Computed values

Q: What does PBEsol give for europic fluoride (EuF₃) in P6₃/m?
A: The volume per atom is 14.2 Å³ per atom.
Experiment gives EuF3 (Pnma) a volume of 12.74 Å³/atom (diffraction).

Task: estimate the PBEsol result for Ir₂Ni in Fmmm.
Answer: volume per atom 12.9 Å³ per atom

Task: estimate the PET-OMAD-S (machine-learned potential) result for CuGaF₄ in P-43m (4 GPa).
Answer: volume per atom 13.5 Å³ per atom

Task: estimate the MACE-MPA-0 (machine-learned potential) result for Sn₄N in Cmce.
Answer: volume per atom 23.3 Å³ per atom

Task: estimate the PBEsol result for CaCu₂SiSe₃Te in Ama2.
Answer: volume per atom 23.6 Å³ per atom

Q: What does r2SCAN give for caesium uranyl chloride (Cs₂UO₂Cl₄) in C2/m (+1.5% (001) biaxial strain)?
A: The volume per atom is 30.2 Å³ per atom.
Measurements on unstrained Cs2UO2Cl4 (C2/m) find a volume of 28.58 Å³/atom (100 K, diffraction).

Task: estimate the Stillinger-Weber (force field) result for Hg6S2Se3Te in Pm.
Answer: volume per atom 27.9 Å³ per atom

Q: What does r2SCAN give for Sn₅SSe₃Te in R3m (3 GPa)?
A: The volume per atom is 26.2 Å³ per atom.

Task: estimate the r2SCAN result for anatase titanium(IV) oxide.
Answer: volume per atom 11.5 Å³ per atom
In experiments on it, the volume is 12.01 Å³/atom (diffraction).

Q: What does PET-OMat-S (machine-learned potential) give for TaCo in Pm-3m (-3% (001) biaxial strain) (remark: not the ground state)?
A: The volume per atom is 14.3 Å³ per atom.

Q: What does r2SCAN give for In₂GeS in Pmn2₁ (6 GPa)?
A: The volume per atom is 20.7 Å³ per atom.

Q: What does MACE-MPA-0 (machine-learned potential) give for MgSc₂SnO₆ in P-6m2?
A: The volume per atom is 12.3 Å³ per atom.

Q: What does PET-OMat-S (machine-learned potential) give for Ta₂W₃Ti₂ in R-3m?
A: The volume per atom is 16.8 Å³ per atom.

Q: What does SevenNet-0 (machine-learned potential) give for CsH₃Cu₂S₂O₁₀ in C2/m?
A: The volume per atom is 13.6 Å³ per atom.

Q: What does PBEsol give for HfSn3S7Se in R3m (-2.4% biaxial strain in the (0001) plane)?
A: The volume per atom is 22.6 Å³ per atom.

Task: estimate the r2SCAN result for Sr₂Mg₂ZnHg₃Si₄ in P1 (remark: doubtful).
Answer: volume per atom 22.1 Å³ per atom

Q: What does MEAM (force field) give for Fe7Pt in Cmmm (+1% biaxial strain in the (010) plane) (remark: doubtful: it relaxed to a cell whose proportions differ from the given one's by over 8%)?
A: The volume per atom is 12.4 Å³ per atom.

Task: estimate the PET-OMat-S (machine-learned potential) result for CeAsSb in P4/nmm.
Answer: volume per atom 25.6 Å³ per atom

Q: What does r2SCAN give for Cd₂ZnS₂Te in P3m1?
A: The volume per atom is 26.4 Å³ per atom.

Q: What does HSE06 give for SrCu₂O₂ in I4₁/amd (+1.5% (110) biaxial strain)?
A: The volume per atom is 15.0 Å³ per atom.

Q: What does r2SCAN give for HfTiNbSn in P4mm (+1.6% (001) biaxial strain)?
A: The volume per atom is 19.8 Å³ per atom.

Q: What does r2SCAN-L give for InGaAlP₃ in I4mm?
A: The volume per atom is 19.3 Å³ per atom.

Task: estimate the WC result for Cd₃STe₂ in Imm2 (-2% (001) biaxial strain).
Answer: volume per atom 30.0 Å³ per atom

Task: estimate the LDA result for In₂GaAlSb₄ in Amm2.
Answer: volume per atom 30.7 Å³ per atom

Q: What does GFN1-xTB (tight binding) give for Nb₇Sn in I4/mmm?
A: The volume per atom is 18.5 Å³ per atom.

Q: What does r2SCAN give for HfZr₃Si₂Ge₂ in Pm?
A: The volume per atom is 18.0 Å³ per atom.

Task: estimate the MEAM (force field) result for VPd₅ in Cmmm (-0.8% (100) biaxial strain).
Answer: volume per atom 14.5 Å³ per atom

Q: What does r2SCAN give for Sn3Bi2Se3Te3 in C2/m (+1% biaxial strain in the (010) plane)?
A: The volume per atom is 31.8 Å³ per atom.

Q: What does HISS give for Ba2ScBiN6 in P4/mmm (+2.4% uniaxial strain along [110])?
A: The volume per atom is 15.9 Å³ per atom.

Task: estimate the r2SCAN result for CaZn₂O₃ in Immm.
Answer: volume per atom 11.5 Å³ per atom

Task: estimate the r2SCAN+rVV10 result for C6H4BrNO3 in P21/c (at 3 GPa).
Answer: volume per atom 10.0 Å³ per atom
When C6H4BrNO3 (P21/c) at ambient pressure is measured, the volume is 12.58 Å³/atom (293 K, diffraction).

Task: estimate the r2SCAN result for FeB-type titanium monoboride (-1.2% (010) biaxial strain).
Answer: volume per atom 10.4 Å³ per atom
Measurements on unstrained TiB (Pnma) find a volume of 10.67 Å³/atom (diffraction).